| Compound | Space group | observed | Method | Result |
|---|---|---|---|---|
| Sr2C3 | C2/m | - | r2SCAN+rVV10 | theoretical direct band gap 0.80 eV |
| 1T-HfSe2 | P-3m1 | smallest direct gap = 2.02 eV (1T, reflectivity), band gap = 1.13 eV (CdI2 type, indirect, optical absorption) | HSE06 hybrid DFT | theoretical direct band gap 2.26 eV; bandgap calculated with spin–orbit coupling (SOC) 0.96 eV |
| Hf2SnGeO8 | I-42m | - | HSE06 hybrid DFT | theoretical direct band gap 4.42 eV; bandgap calculated with spin–orbit coupling (SOC) 4.25 eV |
| chalcopyrite CuAlTe2 | - | band gap = 2.06 eV | HSE06 hybrid DFT | theoretical direct band gap 2.20 eV; bandgap calculated with spin–orbit coupling (SOC) 1.99 eV |
| monoclinic BaZnSi3P4 | P2_1/m, no. 11 | - | HSE06 hybrid DFT | theoretical direct band gap 1.55 eV; bandgap calculated with spin–orbit coupling (SOC) 1.29 eV |
| tetragonal Ca2OsO6 | P4_2/mnm, no. 136 | - | HSE06 hybrid DFT | theoretical direct band gap 2.02 eV |
| monoclinic ordered W0.5Mo0.5Te2 | Pm, no. 6 | - | HSE06 hybrid DFT | theoretical direct band gap 1.38 eV; bandgap calculated with spin–orbit coupling (SOC) 1.00 eV |
| monoclinic Gd(C2H3O2)2(HCO2)·2H2O | P2_1/m, no. 11 | - | HSE06 hybrid DFT | theoretical direct band gap 6.89 eV |
| Be2GeSiAs4 | Pc | - | HSE06 hybrid DFT | theoretical direct band gap 1.46 eV |
| trigonal MgPa2O6 | P-31m, no. 162 | - | HSE06 hybrid DFT | theoretical direct band gap 4.97 eV; bandgap calculated with spin–orbit coupling (SOC) 4.58 eV |
| monoclinic K3VO3(O2) | Cm, no. 8 | - | HSE06 hybrid DFT | theoretical direct band gap 4.79 eV |
| tetragonal CaCd(SO4)2 | I-4m2, no. 119 | - | HSE06 hybrid DFT | theoretical direct band gap 6.04 eV |